Formula  Symmetry  System  Method  Remark  Result  lab value
rhombohedral NdTlTe2(0001)  R-3m  -  r2SCAN+rVV10  may be polar  specific surface energy 0.69 J/m2  -
monoclinic Bi2P4O13  C2/c  -  r2SCAN meta-GGA  -  magnetization M 0.00 μ_B/atom  -
orthorhombic V3GeN  Cmcm  -  r2SCAN, harmonic  -  lowest Γ-point optical phonon frequency (r2SCAN, negative if imaginary) 131 cm⁻¹; highest Γ-point phonon frequency without LO-TO splitting (r2SCAN) 667 cm⁻¹; lowest r2SCAN phonon frequency at zone-boundary points q = G/2 (negative if imaginary) -88 cm⁻¹; softest unstable phonon frequency calculated with the r2SCAN functional (negative, or 0 if there is none) -88 cm⁻¹; highest phonon frequency calculated with r2SCAN 669 cm⁻¹  -
triclinic IrNi15Sr16O48  P-1  -  r2SCAN+U  -  heat of formation -1.85 eV atom⁻¹  -
SrCaCdP2  Cmc21  -  r2SCAN meta-GGA  -  heat of formation -1.12 eV atom⁻¹  -
Sc3MgCu4  R-3m  -  r2SCAN meta-GGA  -  G-modulus 47 GPa; Young's modulus (Y) 121 GPa  -
monoclinic RuAc2O6  P2_1/c  -  r2SCAN meta-GGA  the magnetic order is undecided  largest atomic magnetic moment 1.02 Bohr magnetons; magnetization 0.17 T; energy advantage of parallel spin alignment over the best alternative arrangement 2 meV per magnetic atom  -
rhombohedral zinc orthosilicate  R-3  Al_{Si} center  the study of a defect (r2SCAN, against HSE06's band edges, with one trapped carrier's self-interaction removed)  -  defect formation energy for a midgap Fermi level, minimized over the allowed atomic chemical potentials 1.39 eV  -
cubic AgPdSc2  Fm-3m  -  r2SCAN meta-GGA  -  surface energy γ of the lowest-energy face in its most stable termination 1.22 J/m2; electron work function for the energetically most favorable surface orientation and termination 3.58 eV  -
hexagonal Al2Cu3Ca  P6/mmm  -  r2SCAN meta-GGA  -  magnetization M 0.00 μ_B/atom  -
Lu6WO12  R-3  -  r2SCAN+rVV10  -  G-modulus 78 GPa; Young's modulus (Y) 202 GPa  -
orthorhombic lead(II) sulfite  Pnma  -  DD-RSH-CAM with spin-orbit coupling  -  calculated smallest vertical gap relative to the band gap Eg, both from DD-RSH-CAM 0.00 eV  -
Cu3Au-type Pt3Sc(211)  -  -  DFT (PBEsol)  -  specific surface energy 2.39 J/m2  -
tetragonal Cu2BaSe2(102)  I4/mmm  -  r2SCAN meta-GGA  -  specific surface energy 0.41 J/m2  -
orthorhombic RuY2(001)  Pnma  -  r2SCAN meta-GGA  -  r2SCAN E_ads(CH4, molecular) -0.15 eV  -
CuCdAlS3  Cm  -  r2SCAN meta-GGA  -  K0 76 GPa  -
orthorhombic InGe2Te3  Immm  neutral Vac_{Ge} center, Ge-rich growth conditions  r2SCAN+rVV10  -  defect formation energy -0.50 eV  -
orthorhombic Th5AsS4  Immm  -  r2SCAN meta-GGA  -  average volume per atom 24.2 Å³ per atom  -
chalcopyrite copper aluminium diselenide  I-42d  -  DD-RSH-CAM with spin-orbit coupling  -  calculated band-gap energy 2.99 eV  band gap = 2.67 eV (chalcopyrite)
FeGa2Al6  P-62m  -  r2SCAN meta-GGA  -  magnetization M 0.00 μ_B/atom  -
tetragonal Ac5BaTe8  I-4  -  r2SCAN+rVV10  -  average volume per atom 35.8 Å³ per atom  -
MgAg2Cd  Fm-3m  -  r2SCAN meta-GGA  -  average volume per atom 18.3 Å³ per atom  volume = 18.29 Å³/atom (diffraction)
In2GeTe  I-42d  -  the study of doping limits (r2SCAN+rVV10, against HSE06's band edges)  -  E_CBM − E_pin for n-type doping -0.41 eV; p-type doping limit above the VBM 0.15 eV  -
Cu16Zn8HfSi7S32  Cm  -  r2SCANh  -  magnetization M 0.00 μ_B/atom  -
orthorhombic Cd7P10  Fdd2  -  HSE06 with spin-orbit coupling where it matters, at 300 K  -  hole density-of-states effective mass (HSE06) 0.87 m0  -
triclinic SnZr4Ca4Ge7O28  P1  -  r2SCAN meta-GGA  -  average volume per atom 13.6 Å³ per atom  -
triclinic CuPbAsO4  P-1  -  r2SCAN+rVV10  -  depth of the in-gap state of the self-trapped hole 0.91 eV; EST(h⁺) 0.401 eV  -
tetragonal Zn8ZrGe3Si4P16  I-4  -  r2SCANh  -  magnetization M 0.00 μ_B/atom  -
orthorhombic ordered Hg0.2Cd0.8S  Cmc2_1  -  HSE06 hybrid DFT  -  calculated smallest direct gap 1.79 eV; bandgap calculated with spin–orbit coupling (SOC) 1.78 eV  -
rhombohedral Nb4ZrBa6O18(0001)  R-3m  -  r2SCAN meta-GGA  -  specific surface energy 0.65 J/m2  -
monoclinic Co5Fe2  C2/m  -  r2SCAN meta-GGA  -  surface energy γ of the lowest-energy face in its most stable termination 2.43 J/m2; electron work function for the energetically most favorable surface orientation and termination 4.82 eV  -
trigonal NbFeSe3  P-31c  -  r2SCAN+rVV10  -  magnetization M 0.12 μ_B/atom  -